{"formula": "Y2InSc2N5", "sg": "R-3m, #166", "xc": "PET-OMat-S (machine-learned potential)", "remark": "without LO-TO splitting", "highest phonon wavenumber at q = 0 (without LO–TO splitting) [cm^-1]": 584}
{"formula": "FeCoNi2", "sg": "Pmm2", "xc": "MACE-MPA-0 (machine-learned potential)", "remark": "without LO-TO splitting", "highest phonon wavenumber at q = 0 (without LO–TO splitting) [cm^-1]": 255}
{"formula": "ZnMg2Cl6", "sg": "C2/m, #12", "case": "+2% biaxial strain in the (001) plane, other dimensions held", "xc": "PBE+D3(BJ)", "remark": "without LO-TO splitting", "highest phonon wavenumber at q = 0 (without LO–TO splitting) [cm^-1]": 310}
{"formula": "CuBr", "sg": "Pa-3", "case": "at 6 GPa", "expt.": "CuBr (F-43m) at ambient pressure: highest zone-centre phonon 135 cm⁻¹ (77 K, inelastic neutron scattering)", "xc": "PET-OMAD-S (machine-learned potential)", "remark": "without LO-TO splitting", "highest phonon wavenumber at q = 0 (without LO–TO splitting) [cm^-1]": 237}
{"formula": "cotunnite HfO2", "sg": "Pnma", "case": "-2% biaxial strain in the (010) plane", "expt.": "unstrained HfO2 (P21/c): highest zone-centre phonon 773 cm⁻¹ (Raman scattering)", "xc": "PBE", "remark": "without LO-TO splitting", "highest phonon wavenumber at q = 0 (without LO–TO splitting) [cm^-1]": 702}
{"formula": "GaAs", "case": "+3% biaxial strain in the (001) plane, other dimensions held", "expt.": "unstrained GaAs (F-43m): highest zone-centre phonon 268.2 cm⁻¹ (far-infrared ellipsometry)", "xc": "PBEsol", "remark": "without LO-TO splitting", "highest phonon wavenumber at q = 0 (without LO–TO splitting) [cm^-1]": 244}
{"formula": "Au2Hf", "sg": "I4/mmm, #139", "xc": "MACE-MPA-0 (machine-learned potential)", "remark": "without LO-TO splitting", "highest phonon wavenumber at q = 0 (without LO–TO splitting) [cm^-1]": 149}
{"formula": "ordered In1.5Al0.5O3", "sg": "Cm, #8", "xc": "MACE-MPA-0+D3(BJ) (machine-learned potential)", "remark": "without LO-TO splitting", "highest phonon wavenumber at q = 0 (without LO–TO splitting) [cm^-1]": 689}
{"formula": "ordered Cd0.5Zn0.5Te", "sg": "P-4m2, #115", "xc": "revPBE+D3(BJ)", "remark": "without LO-TO splitting", "highest phonon wavenumber at q = 0 (without LO–TO splitting) [cm^-1]": 182}
{"formula": "Ga4N3P", "sg": "P-43m", "xc": "r²SCAN", "remark": "without LO-TO splitting", "highest phonon wavenumber at q = 0 (without LO–TO splitting) [cm^-1]": 565}
{"formula": "2H-InCuO2", "expt.": "InCuO2 (3-layer polytype, R-3m): highest zone-centre phonon 678 cm⁻¹ (powder, Raman)", "xc": "MACE-MPA-0 (machine-learned potential)", "remark": "without LO-TO splitting", "highest phonon wavenumber at q = 0 (without LO–TO splitting) [cm^-1]": 638}
{"formula": "PbRb2O2", "sg": "P2_12_12_1, #19", "xc": "PBEsol", "remark": "without LO-TO splitting", "highest phonon wavenumber at q = 0 (without LO–TO splitting) [cm^-1]": 517}
{"formula": "SnF2Br2", "sg": "Cmmm, #65", "case": "-2.4% biaxial strain in the (010) plane", "xc": "r2SCAN+D3(BJ)", "remark": "without LO-TO splitting", "highest phonon wavenumber at q = 0 (without LO–TO splitting) [cm^-1]": 531}
{"formula": "rhombohedral double perovskite TaBiBa2O6", "case": "-1.6% biaxial strain in the (0001) plane", "xc": "SevenNet-0+D3(BJ) (machine-learned potential)", "remark": "without LO-TO splitting", "highest phonon wavenumber at q = 0 (without LO–TO splitting) [cm^-1]": 780}
{"formula": "ordered In0.5Ga0.5As0.25Sb0.75", "sg": "R3m, #160", "xc": "PBE+D3(BJ)", "remark": "without LO-TO splitting", "highest phonon wavenumber at q = 0 (without LO–TO splitting) [cm^-1]": 241}
{"formula": "ordered Hf0.5Zr0.5N", "sg": "P4/mmm, #123", "case": "+2% uniaxial strain along [100], other dimensions held", "xc": "PBEsol", "remark": "without LO-TO splitting", "highest phonon wavenumber at q = 0 (without LO–TO splitting) [cm^-1]": 518}
{"formula": "Hg6S4SeTe", "sg": "P3m1", "xc": "MACE-MPA-0 (machine-learned potential)", "remark": "without LO-TO splitting", "highest phonon wavenumber at q = 0 (without LO–TO splitting) [cm^-1]": 248}
{"formula": "ordered ZnS0.5Se0.5", "sg": "P3m1, #156", "case": "-3% biaxial strain in the (0001) plane", "xc": "PBE", "remark": "without LO-TO splitting", "highest phonon wavenumber at q = 0 (without LO–TO splitting) [cm^-1]": 295}
{"formula": "NbAs", "sg": "I4_1md, #109", "case": "+3.6% uniaxial strain along [001], other dimensions held", "expt.": "unstrained NbAs (non-centrosymmetric body-centred tetragonal (NbAs type), I41md): highest zone-centre phonon 268.2 cm⁻¹ (single crystal, 300 K, polarized micro-Raman)", "xc": "SevenNet-l3i5 (machine-learned potential)", "remark": "without LO-TO splitting", "highest phonon wavenumber at q = 0 (without LO–TO splitting) [cm^-1]": 230}
{"formula": "Sn3Ge", "sg": "P-4m2", "case": "-1.6% biaxial strain in the (001) plane", "xc": "PW91", "remark": "without LO-TO splitting", "highest phonon wavenumber at q = 0 (without LO–TO splitting) [cm^-1]": 204}
{"formula": "tetragonal perovskite TiPbO3", "expt.": "highest zone-centre phonon 794 cm⁻¹ (tetragonal, single crystal, A1(LO3) mode, Raman)", "xc": "revPBE+U", "remark": "without LO-TO splitting", "highest phonon wavenumber at q = 0 (without LO–TO splitting) [cm^-1]": 758}
{"formula": "ordered GaTe0.5Se0.5", "sg": "R3m, #160", "xc": "PBE+D3(BJ)", "remark": "without LO-TO splitting", "highest phonon wavenumber at q = 0 (without LO–TO splitting) [cm^-1]": 287}
{"formula": "alpha-Li3N", "xc": "PBEsol", "remark": "without LO-TO splitting", "highest phonon wavenumber at q = 0 (without LO–TO splitting) [cm^-1]": 687}
{"formula": "monoclinic LiBO2", "case": "-1.5% uniaxial strain along [001]", "xc": "PBEsol", "remark": "without LO-TO splitting", "highest phonon wavenumber at q = 0 (without LO–TO splitting) [cm^-1]": 1462}
{"formula": "rock-salt GaN", "expt.": "GaN (F-43m): highest zone-centre phonon 552 cm⁻¹", "xc": "PET-MAD-S 1.6 (machine-learned potential)", "remark": "without LO-TO splitting", "highest phonon wavenumber at q = 0 (without LO–TO splitting) [cm^-1]": 267}
{"formula": "ordered Sn0.25Ge0.75", "sg": "P-3m1, #164", "xc": "PBE", "remark": "without LO-TO splitting", "highest phonon wavenumber at q = 0 (without LO–TO splitting) [cm^-1]": 261}
{"formula": "Ni2FeMn", "sg": "I-4m2, #119", "xc": "PET-OMat-S (machine-learned potential)", "remark": "without LO-TO splitting", "highest phonon wavenumber at q = 0 (without LO–TO splitting) [cm^-1]": 264}
{"formula": "Nb7ZrN8", "sg": "Pmmm, #47", "xc": "PET-OMAD-S (machine-learned potential)", "remark": "without LO-TO splitting", "highest phonon wavenumber at q = 0 (without LO–TO splitting) [cm^-1]": 613}
{"formula": "rutile SnO2", "sg": "P42/mnm", "case": "+2.4% biaxial strain in the (110) plane", "expt.": "unstrained SnO2 (rutile, P42/mnm): highest zone-centre phonon 776 cm⁻¹ (B2g Raman)", "xc": "PBE", "remark": "without LO-TO splitting", "highest phonon wavenumber at q = 0 (without LO–TO splitting) [cm^-1]": 674}
{"formula": "In2Sc2YN5", "sg": "Imm2, #44", "case": "-0.8% biaxial strain in the (001) plane", "xc": "PBEsol", "remark": "without LO-TO splitting", "highest phonon wavenumber at q = 0 (without LO–TO splitting) [cm^-1]": 599}
{"formula": "tetragonal TiBaO3", "sg": "P4mm, #99", "case": "+2.4% biaxial strain in the (100) plane", "expt.": "unstrained TiBaO3 (P4mm): highest zone-centre phonon 515 cm⁻¹ (single crystal, Raman)", "xc": "PET-OMAD-S (machine-learned potential)", "remark": "without LO-TO splitting", "highest phonon wavenumber at q = 0 (without LO–TO splitting) [cm^-1]": 560}
{"formula": "Li2AuTi", "sg": "P4/mmm, #123", "xc": "PET-OMat-S (machine-learned potential)", "remark": "without LO-TO splitting", "highest phonon wavenumber at q = 0 (without LO–TO splitting) [cm^-1]": 443}